With WC, we obtain for TiVO4 in Pnc2 a net moment of 0.17 μB/atom.

Calculations on NiPdMn2 in I4/mmm with DFT-PBEsol (remark: not the ground state) yield a net moment of 2.18 μB/atom.

Calculations on a (1 1 0) slab of C1b NiMnSb (film thickness 8.2 Å) with DFT-r2SCAN yield a net moment of 1.34 μB/atom.

With PBE+D3(BJ), we obtain for a 2D sheet of CuSiO3 in Pmma (number of layers: 1) (remark: not the ground state) a net moment of 0.20 μB/atom.

With DFT-r2SCAN, we obtain for Mo4GaS8 in F-43m a net moment of 0.07 μB/atom.

With DFT-PBEsol, we obtain for FeNi in Pm-3m a net moment of 1.70 μB/atom. In the lab, Fe0.5Ni0.5 (alloy, Fm-3m) shows a saturation moment per atom of 1.65 μB (magnetisation).

Calculations on a (0 0 1) slab of Mn2IrPt in C2/m (film thickness 4.3 Å) with DFT-r2SCAN (remark: not the ground state) yield a net moment of 2.12 μB/atom.

Calculations on PdNi in R-3m with DFT (LDA) yield a net moment of 0.53 μB/atom.

With PW91, we obtain for EuZn3 in Fm-3m a net moment of 1.70 μB/atom.

Calculations on a (0 0 1) slab of α-Sr2CrO4 (film thickness 12.5 Å) with DFT-r2SCAN yield a net moment of 0.29 μB/atom.

Calculations on Mn2PtNi9 in Cmmm with SCAN yield a net moment of 1.18 μB/atom.

With DFT (LDA), we obtain for Sr2RuPbO6 in C2/m a net moment of 0.14 μB/atom.

With DFT-PBEsol, we obtain for a (0 1 0) slab of TiNiSi-type MnCoSi (film thickness 7.2 Å) a net moment of 1.24 μB/atom.

With DFT (LDA), we obtain for Ni2Au in C2/m a net moment of 0.35 μB/atom.

With DFT-PBEsol, we obtain for Fe3CoPdNi in Amm2 a net moment of 1.73 μB/atom.

With DFT-PBE, we obtain for PtNi in C2/m a net moment of 0.52 μB/atom. In experiments on Ni0.5Pt0.5 (alloy, Fm-3m), the saturation moment per atom is 0.22 μB (average moment per atom).

With LDA+U, we obtain for a (0001) slab of A-type Gd2O3 (film thickness 5.8 Å) a net moment of 2.80 μB/atom.

Calculations on a (11-20) slab of CoCu in P-6m2 (film thickness 8.6 Å) with DFT-PBEsol yield a net moment of 0.83 μB/atom.

With rSCAN, we obtain for MnBi2Te4 in R-3m a net moment of 0.71 μB/atom.

Calculations on a (1 0 0) slab of VNbO4 in I-4m2 (film thickness 5.8 Å) with DFT-PBEsol yield a net moment of 0.26 μB/atom.

Calculations on a (0001) surface slab of Co (thickness ~8 Å, Cu replacing the outermost Co atoms) with DFT-PBEsol yield a net moment of 0.78 μB/atom.

With DFT (LDA), we obtain for MnRuO3 in R3c a net moment of 0.60 μB/atom.

Calculations on B1 FeO with DFT-PBE yield a net moment of 2.00 μB/atom.

With DFT-PBE, we obtain for a (1 1 1) slab of VPt3 in Pm-3m (film thickness 9.0 Å) a net moment of 0.21 μB/atom.

Calculations on MnCdV2O7 in C2 with DFT-r2SCAN (remark: not the ground state) yield a net moment of 0.45 μB/atom.

Calculations on a sheet of CrI3 with DFT-HSE06 yield a net moment of 0.75 μB/atom.

Calculations on a (1 1 1) slab of L12 Fe3Ga (film thickness 4.2 Å) with DFT-PBEsol yield a net moment of 1.83 μB/atom.

With DFT (LDA), we obtain for a (0001) surface slab of Fe3Co2 (approximately 8 Å thick, {111} in cubic notation, with palladium replacing the outermost cobalt) a net moment of 2.00 μB/atom.

With DFT-r2SCAN, we obtain for zinc-blende GdO (remark: not the ground state) a net moment of 3.96 μB/atom.

Calculations on FeCo3Ni4B4 in Amm2 with vdW-DF-cx yield a net moment of 0.38 μB/atom.

Calculations on a (1 1 0) slab of B2 AlFe (film thickness 10.1 Å) with DFT (LDA) yield a net moment of 0.56 μB/atom.

With DFT-PBE, we obtain for CoNiPt2 in I4/mmm a net moment of 0.84 μB/atom.